Simulation summary

(110) tetragonal HfSiO4 surface (I41/amd), 9.3 Å thin film / PBE / ionization potential (IP) 7.88 eV
(11-20) trigonal AlB2P2Sb surface (P3m1), 3.6 Å thin film / PBE / ionization potential (IP) 5.31 eV
rhombohedral Hf3S5Se (R3), two-dimensional (2D) nanosheet, N = 3 layers / PBE+D3(BJ) / ionization potential (IP) 6.11 eV
(11-20) rhombohedral SnPbSTe surface (R3m), 4.4 Å thin film / r²SCAN / ionization potential (IP) 4.82 eV
GeS2, neutral Ge-on-S antisite in a sheet, 36-atom cell / PBE+D3(BJ) (remark: doubtful) / ionization potential (IP) 5.68 eV
monoclinic ordered GaSe0.75S0.25 (Cm), two-dimensional (2D) nanosheet, number of layers: 1 / PBEsol+D3+SOC (remark: doubtful) / ionization potential (IP) 5.84 eV
AlBN2 (R3m), (11-20) surface, 5.7 Å film / rev-vdW-DF2 / ionization potential (IP) 5.52 eV
(11-20) trigonal ordered GaAs0.5Sb0.5 surface (P3m1), 4.2 Å thin film / PBE / ionization potential (IP) 5.27 eV
(001) pseudobrookite MgTi2O5 surface, 15.2 Å thin film / vdW-DF2 / ionization potential (IP) 6.22 eV
(10-10) trigonal Al6C3SeS2 surface (P31m), 15.5 Å thin film / HSEsol / ionization potential (IP) 5.21 eV
(100) orthorhombic ordered In0.5Ga0.5S surface (Pmn21), 7.6 Å thin film / LAK / ionization potential (IP) 6.04 eV
MgZnSe2 (P3m1), (11-20) surface, 8.3 Å film / PBEsol / ionization potential (IP) 6.07 eV
(11-20) rhombohedral InGaZnO4 surface (R3m), 6.6 Å thin film / r²SCAN / ionization potential (IP) 6.51 eV
(001) monoclinic ordered Ge0.5Si0.5O2 surface (P2/c), 7.0 Å thin film / PBEsol / ionization potential (IP) 7.00 eV
(11-20) trigonal Ga3SbAs2 surface (P3m1), 10.4 Å thin film / LDA / ionization potential (IP) 4.98 eV
(001) monoclinic PdSeS surface (P21/c), 5.8 Å thin film / PBEsol / ionization potential (IP) 5.25 eV
orthorhombic GeS (Pnma), two-dimensional (2D) nanosheet, N = 2 layers / LDA / ionization potential (IP) 5.12 eV [experimental value: GeS (orthorhombic layered, Pnma): ionisation energy 5.74 eV (XPS)]
(110) tetragonal ordered Mg0.5Cd0.5S surface (P4/mmm), 10.6 Å thin film / PBEsol / ionization potential (IP) 4.90 eV
wurtzite BP (P63mc), (10-10) surface, 8.3 Å film / HSE06 / ionization potential (IP) 5.58 eV
(010) monoclinic ordered In0.5Ga0.25Al0.25N surface (Cm), 8.4 Å thin film / PBE / ionization potential (IP) 5.38 eV
(11-20) rhombohedral AgCoO2 surface (R-3m), 7.1 Å thin film / r²SCAN / ionization potential (IP) 4.71 eV
rhombohedral BiSbTe3 (R3m), two-dimensional (2D) nanosheet, number of layers: 1 / r2SCAN+D4 (remark: doubtful) / ionization potential (IP) 5.28 eV
Bi2Sb2SeTe5 (C2/m), sheet, 1 layer / r2SCAN+rVV10 / ionization potential (IP) 5.24 eV
Sr2TiSnO6 (I4/m), (100) surface, 11.2 Å film / LDA / ionization potential (IP) 6.59 eV